Calculated properties

* rhombohedral WTe<sub>2</sub> (tungsten ditelluride) (R-3m), compare: structure: DFT-PBE V<sub>atom</sub> (PBE) 29.37 A^3/atom, GGA-PBE formation energy E<sub>form</sub> -0.067 eV atom⁻¹ [experiment: WTe2 (Pmn21): formation enthalpy = -38 kJ/mol, or -0.131 eV/atom (single crystal, 298.15 K, fluorine combustion calorimetry)]
* tetragonal UNS (P4/nmm), compare: unasked: DFT-PBE V<sub>atom</sub> (PBE) 15.68 A^3/atom, GGA-PBE formation energy E<sub>form</sub> -1.467 eV atom⁻¹, largest local magnetic moment in PBE 0.88 μ_B
* orthorhombic ZrTi<sub>2</sub>Si<sub>6</sub> (Cmcm), compare: mixture: DFT-PBE V<sub>atom</sub> (PBE) 15.20 A^3/atom, GGA-PBE formation energy E<sub>form</sub> -0.585 eV atom⁻¹
* cubic Ti<sub>7</sub>Ni<sub>16</sub>Si<sub>6</sub> (Fm-3m), compare: mixture: DFT-PBE V<sub>atom</sub> (PBE) 12.30 A^3/atom, GGA-PBE formation energy E<sub>form</sub> -0.646 eV atom⁻¹
* rhombohedral LiH<sub>6</sub>AsO<sub>6</sub> (R3), compare: mixture: DFT-PBE V<sub>atom</sub> (PBE) 7.83 A^3/atom, GGA-PBE formation energy E<sub>form</sub> -1.172 eV atom⁻¹
* Ta4MnB5 (Cmcm), compare: mixture: DFT-PBE V<sub>atom</sub> (PBE) 10.83 A^3/atom, GGA-PBE formation energy E<sub>form</sub> -0.723 eV atom⁻¹, largest local magnetic moment in PBE 1.92 μ_B
* tetragonal Li<sub>2</sub>CaSiO<sub>4</sub> (lithium calcium silicate) (I-42m), compare: mixture: DFT-PBE V<sub>atom</sub> (PBE) 10.60 A^3/atom, GGA-PBE formation energy E<sub>form</sub> -2.679 eV atom⁻¹ [experiment: volume = 10.33 Å³/atom (diffraction)]
* tetragonal Ti<sub>5</sub>Ga<sub>3</sub> (I4/mcm), compare: elements: DFT-PBE V<sub>atom</sub> (PBE) 16.39 A^3/atom, GGA-PBE formation energy E<sub>form</sub> -0.426 eV atom⁻¹, largest local magnetic moment in PBE 0.44 μ_B [experiment: Ti5Ga3 (P63/mcm): volume = 16.55 Å³/atom (diffraction)]
* trigonal CaBe<sub>2</sub>N<sub>2</sub> (P-3m1), compare: structure: DFT-PBE V<sub>atom</sub> (PBE) 9.23 A^3/atom, GGA-PBE formation energy E<sub>form</sub> -1.001 eV atom⁻¹ [experiment: CaBe2N2 (I4/mcm): volume = 10.64 Å³/atom (diffraction)]
* tetragonal Ti<sub>2</sub>FeRh<sub>5</sub>B<sub>2</sub> (P4/mbm), compare: mixture: DFT-PBE V<sub>atom</sub> (PBE) 12.71 A^3/atom, GGA-PBE formation energy E<sub>form</sub> -0.578 eV atom⁻¹, largest local magnetic moment in PBE 3.10 μ_B
* tetragonal PaNi<sub>2</sub>B<sub>2</sub>C (I4/mmm), compare: mixture: DFT-PBE V<sub>atom</sub> (PBE) 10.96 A^3/atom, GGA-PBE formation energy E<sub>form</sub> -0.509 eV atom⁻¹
* YAc3Te6 (R-3c), compare: mixture: DFT-PBE V<sub>atom</sub> (PBE) 36.16 A^3/atom, GGA-PBE formation energy E<sub>form</sub> -1.531 eV atom⁻¹
* rhombohedral V<sub>2</sub>B<sub>2</sub>C (R-3m), compare: mixture: DFT-PBE V<sub>atom</sub> (PBE) 8.35 A^3/atom, GGA-PBE formation energy E<sub>form</sub> -0.585 eV atom⁻¹
* tetragonal K<sub>2</sub>PtAt<sub>6</sub> (P4/mnc), compare: unasked: DFT-PBE V<sub>atom</sub> (PBE) 42.39 A^3/atom, GGA-PBE formation energy E<sub>form</sub> -0.613 eV atom⁻¹
* Heusler Co<sub>2</sub>TaAl, compare: mixture: DFT-PBE V<sub>atom</sub> (PBE) 13.20 A^3/atom, GGA-PBE formation energy E<sub>form</sub> -0.475 eV atom⁻¹, largest local magnetic moment in PBE 1.03 μ_B
* tetragonal Yb<sub>3</sub>Ga<sub>4</sub>Al<sub>5</sub> (P4/mmm), compare: mixture: DFT-PBE V<sub>atom</sub> (PBE) 18.90 A^3/atom, GGA-PBE formation energy E<sub>form</sub> -0.379 eV atom⁻¹